Computed values

In the lab, ZnS (zincblende, F-43m) at ambient pressure shows a band gap of 3.68 eV (300 K). Calculations on sphalerite (ZnS) (at a pressure of 5 GPa) with GW (G0W0 from PBE) yield a calculated Eg (direct) of 3.655 eV.
When Si (Fd-3m) is measured, the smallest direct gap is 3.4 eV (298 K, at Γ). Calculations on hexagonal diamond Si in P63/mmc with PBE yield a calculated Eg (direct) of 0.978 eV.
In experiments on SrTe (Fm-3m) at ambient pressure, the smallest direct gap is 3.6 eV (optical spectroscopy). With PBEsol, we obtain for rock-salt SrTe (at a pressure of 4 GPa) a calculated Eg (direct) of 2.099 eV.
With HSE06@PBE, we obtain for antifluorite Na2Te a calculated Eg (direct) of 2.844 eV.
Measurements on unstrained BaS (NaCl type, Fm-3m) find a smallest direct gap of 3.94 eV (single crystal, 2 K, direct gap at X point). Calculations on rock-salt BaS in Fm-3m ((001) in-plane biaxial strain of +2%) with PBE yield a calculated Eg (direct) of 2.276 eV.
Calculations on tetragonal LiInO2 in I41/amd ((001) in-plane biaxial strain of +1%) with HSE06@PBE yield a calculated Eg (direct) of 3.999 eV.
Calculations on Tl2SiF6 in Fm-3m (on the lattice of K2SiF6) with GLLB-SC yield a calculated Eg (direct) of 7.592 eV.
Calculations on rorisite (CaFCl) in P4/nmm (+3% biaxial strain in the (001) plane, other dimensions held) with HSE06@PBE yield a calculated Eg (direct) of 7.417 eV.
With r2SCAN, we obtain for AlBP2 in P3m1 (+1% biaxial strain in the (11-20) plane, other dimensions held) a calculated Eg (direct) of 1.483 eV.
In the lab, unstrained AlN (2H, P63mc) shows a band gap of 6.2 eV (300 K). With PBE+D4, we obtain for AlN ((0001) in-plane biaxial strain of +1%) a calculated Eg (direct) of 4.046 eV.
When unstrained SiC (cubic, F-43m) is measured, the smallest direct gap is 6.0 eV (300 K). With PBE, we obtain for 3C-SiC in F-43m (biaxially strained by +4.5% in the (110) plane, cell otherwise fixed) a calculated Eg (direct) of 3.989 eV.
When InP (P63mc) is measured, the band gap is 1.42 eV (nanostructure, 300 K, photoluminescence). With PBEsol+D3(BJ), we obtain for wurtzite InP in P63mc a calculated Eg (direct) of 0.600 eV.
Measurements on unstrained AlAs (F-43m) find a smallest direct gap of 3.13 eV. Calculations on AlAs (under uniaxial strain of +1% in the [001] direction, other dimensions fixed) with GW (G0W0 from PBE) yield a calculated Eg (direct) of 2.856 eV.
With HSE06, we obtain for ScAgO2 in P63/mmc a calculated Eg (direct) of 4.206 eV.
Calculations on TiNiSi in F-43m (+2.4% uniaxial strain along [001]) with HSE06 yield a calculated Eg (direct) of 1.680 eV.
Measurements on PbSe (Fm-3m) find a smallest direct gap of 0.29 eV (rocksalt, 300 K, direct). Calculations on rock-salt PbSe in Fm-3m with GW (G0W0 from PBE) yield a calculated Eg (direct) of 0.605 eV.